DFT results

| compound | symmetry | system | functional | result | experiment |
|---|---|---|---|---|---|
| Al4CoFe | P4/mmm, tetragonal | - | DFT-r2SCAN | crystallographic density D_x 4.86 g/cm³; formation energy with respect to competing phases 10 meV/atom; cohesion energy 4.29 eV per atom; Fermi-level density of states 0.11 per eV per atom | - |
| (101) t-zirconia surface | - | - | r2SCAN+rVV10 | γ_surf 1.45 J m-2 | ZrO2 (tetragonal, P42/nmc): mean surface energy = 0.9 J/m² (powder, nanostructure, surface enthalpy, nanocrystalline, area from XRD crystallite size, oxide melt solution calorimetry) |
| (001) HgCu3Te2 surface | C2/m, monoclinic | - | r2SCAN+rVV10 | γ_surf 0.27 J m-2 | - |
| CuRhS2O8 | C2/m, monoclinic | - | DFT-HSE06 | calculated direct band gap 2.13 eV; calculated band-gap energy (incl. SOC) 2.08 eV; crystallographic density D_x 3.76 g/cm³; formation energy with respect to competing phases 36 meV/atom | - |
| KCuHfSe3 | Cmcm | - | DFT-r2SCAN | modulus of rigidity 24 GPa; Young's modulus of elasticity 59 GPa | - |
| AgCsTe3 | C2/c, monoclinic | - | Boltzmann equation in r2SCAN+rVV10 | ratio of coherence conductivity κ_c to total lattice thermal conductivity κ_L at room temperature (BTE with the r2SCAN functional) 30.23 %; κ_L anisotropy (max/min) at room temperature from the r²SCAN phonon BTE 1.80; lattice thermal conductivity along the least conductive direction at room temperature (BTE, r2SCAN) 0.24 W/mK; average phonon broadening relative to mode frequency at room temperature from the BTE with the r2SCAN functional 7.81 %; mean κ_lat at room temperature obtained by solving the phonon Boltzmann equation with r2SCAN force constants 0.33 W/mK | - |
| alpha-gallium arsenate | - | - | r2SCANh, of the electrons alone, at long wavelengths | optical birefringence 0.024; refractive index 1.673 | - |
| RuSrO4 | I4_1/a, tetragonal | - | Boltzmann equation in r2SCAN | ratio of coherence conductivity κ_c to total lattice thermal conductivity κ_L at room temperature (BTE with the r2SCAN functional) 22.36 %; average phonon broadening relative to mode frequency at room temperature from the BTE with the r2SCAN functional 4.45 % | - |
| MgCaS2 | R-3m, rhombohedral | - | derived from AMSET without the carriers' screening of phonons (r2SCAN's bands fitted to HSE06's, with spin-orbit coupling), and from the phonons' Boltzmann equation (r2SCAN+rVV10) | figure of merit zT at 900 K and optimal electron doping, with κ_l scaled from its 300 K value 0.258 | - |
| MgCu2SiSe4 | I-42m, tetragonal | - | DFT-r2SCAN | cell volume per atom 21.9 Å^3/atom | MgCu2SiSe4 (Pmn21): volume = 21.98 Å³/atom (293 K, diffraction) |
| Hf3Al2 | P42/mnm | - | DFT-r2SCAN | crystallographic density D_x 10.00 g/cm³; formation energy with respect to competing phases 37 meV/atom; cohesion energy 5.63 eV per atom; Fermi-level density of states 0.92 per eV per atom | density = 9.941 g/cm³ (X-ray) |
| Al3ZnPd4 | R-3m, rhombohedral | - | r2SCAN, intrinsic part, bands filled at 300 K | SHC for spin along the spin-current direction (r2SCAN) 25 ħ/e S/cm; spin Hall conductivity (r2SCAN) 6 ħ/e S/cm | - |
| AuYO3 | Pbcm, orthorhombic | - | MPB, on r2SCAN with the gap of HSE06 | smallest distance between the centers of two waveguides for 532 nm light 640 nm | - |
| rutile germanium dioxide | P4_2/mnm, tetragonal | - | DFT-r2SCAN | lattice thermal conductivity along the a axis at room temperature from the Boltzmann transport equation with r2SCAN 39.01 W/mK; κ_L along b at room temperature (r2SCAN, phonon BTE) 39.01 W/mK; c-axis κ_lat at room temperature from first-principles Boltzmann transport (r²SCAN) 62.27 W/mK; phonon mean free path at 50% cumulative lattice thermal conductivity at room temperature (BTE, r2SCAN) 61.9 nm; average lattice thermal conductivity κ_L at room temperature without isotope scattering (Boltzmann transport equation, r2SCAN) 49.35 W/mK; four-phonon scattering rate of heat-carrying phonons normalized to their total rate at room temperature (Boltzmann equation, r2SCAN functional) 2.0 % | GeO2 (P42/mnm): thermal conductivity = 52.9 W/(m K) (film, 1100 nm, along c, 300 K, time-domain thermoreflectance) |
| Ti2In2O7 | Pnma, orthorhombic | - | DFT-r2SCAN | formation energy from the elements -2.58 eV per atom | - |
| Al2YN3 | Cmc2_1, orthorhombic | - | DFT-r2SCAN | modulus of rigidity 82 GPa; Young's modulus of elasticity 214 GPa | - |
| Au2BaGeSe4 | I222, orthorhombic | - | HSE06, with r2SCAN's spin-orbit correction | calculated photodiode E_g 1.01 eV | - |
| ScTi2Cu4 | I4/mmm | - | DFT-r2SCAN | r2SCAN resistivity of a square wire of width 8 nm at room temperature, including any spin-orbit correction 29.4 μΩ-cm; Drude relaxation time at room temperature (r2SCAN, with any spin-orbit correction) 13.3 fs; r2SCAN Ziman electron-phonon resistivity at 77 K, SOC-corrected where applicable 3.42 μΩ-cm; plasma frequency (r2SCAN, with any SOC correction) 3.84 eV; r2SCAN phonon-limited temperature coefficient of resistivity α at room temperature with any correction for spin-orbit coupling 0.374 % per K; resistivity anisotropy ρ_max/ρ_min (r2SCAN, with any spin-orbit correction) 2.39 | - |
| Ce2SeF4 | R-3m | - | r2SCAN+D4 | crystallographic density D_x 6.35 g/cm³; formation energy with respect to competing phases -12 meV/atom | - |
| AlTiHf | P6_3/mmc, hexagonal | - | DFT-PBEsol | modulus of rigidity 56 GPa; Young's modulus of elasticity 146 GPa | - |
| strontium hexagallate | P6_3mc, hexagonal | - | DFT-HSE06 | formation energy from the elements -2.03 eV per atom | - |
| Ga2BiS4 | P4/nnc, tetragonal | - | AMSET without the carriers' screening of phonons (r2SCAN's bands fitted to HSE06's, with spin-orbit coupling) | AMSET electron drift mobility at T = 600 K 1 cm²/(V s); maximum n-type power factor at 600 K (AMSET) 1.2 μW/(cm K²); thermoelectric power from AMSET for 10¹⁹ electrons/cm³ at 600 K -492 μV/K; maximum figure of merit zT under electron doping at 600 K using an assumed lattice thermal conductivity 0.07; μ_e (AMSET, 600 K, second-best axis) 1 cm²/(V s); electron POP scattering rate at 600 K (undoped crystal) 446.5 per ps | - |
| Fe8In2Sn | C2/m | - | DFT-r2SCAN | modulus of rigidity 51 GPa; Young's modulus of elasticity 135 GPa | - |
| GaMg6Li | Amm2, orthorhombic | - | DFT-r2SCAN | cell volume per atom 20.7 Å^3/atom | - |
| orthorhombic tantalum(V) nitride | - | - | DFT-HSE06 | magnetization M 0.00 μB/atom | - |
| terbium disulfide | P4/nmm, tetragonal | - | r2SCAN+rVV10 | minimum principal-axis plasma energy ħω_p,min 0.20 eV; second-largest principal plasma energy ħω_p as a fraction of the largest 1; fraction of incident solar radiation absorbed by a flat surface 46 %; visible light transmission (VLT) at 10 nm film thickness 85 %; −Re(ε)/Im(ε) at a wavelength of 633 nm 0.19; reflectance R at λ = 633 nm 59 % | - |
| Ti2Ga2O7 | P-1, triclinic | - | DFT-HSE06 | calculated electronic band gap 4.45 eV | - |
| TlPd6Nb | P4/mmm, tetragonal | - | DFT-r2SCAN | cell volume per atom 15.9 Å^3/atom | - |
| Ba3CeS7 | Imm2 | temperature: 300, mass of: S, mass: 79.0 | Boltzmann equation in r2SCAN+rVV10, with S's mass set to 79 | relative coherence contribution to the lattice thermal conductivity at room temperature (BTE, r2SCAN, one element's mass changed) 6.55 %; r2SCAN BTE 4ph share of heat-carrying phonon scattering at room temperature with mass substitution on one element 6.7 %; phonon mean free path at 50% cumulative lattice thermal conductivity at room temperature (BTE, r2SCAN, one element's mass changed) 30.3 nm; κ_L along a at room temperature (BTE, r2SCAN, one element's mass modified) 2.23 W/mK; r2SCAN lattice thermal conductivity κ_lat in the b direction at room temperature from the Boltzmann transport equation with one element's mass altered 1.96 W/mK; phonon thermal conductivity in the c direction at room temperature from the BTE with r2SCAN force constants and one element assigned a different mass 1.53 W/mK | - |
| Ga2BaSiS6 | P1, triclinic | temperature: 50 | Boltzmann equation in the hybrid HSE06 | average κ_L at 50 K (HSE06, BTE) 4.99 W/mK; min. principal κ_L (50 K, BTE, HSE06) 4.50 W/mK; κ_L,max/κ_L,min at 50 K (HSE06, BTE) 1.23; mean frequency-normalised phonon linewidth at 50 K from HSE06 Boltzmann transport 0.50 %; HSE06 BTE fraction of phonon thermal conductivity arising from intermode tunneling at 50 K 0.00 % | - |
| yttrium pyrogermanate | P2_1/c, monoclinic | - | DFT-r2SCAN | calculated electronic band gap 4.77 eV | - |
| tetragonal palladium oxide | P4_2/mmc, tetragonal | - | DFT-r2SCAN | magnetization M 0.00 μB/atom | - |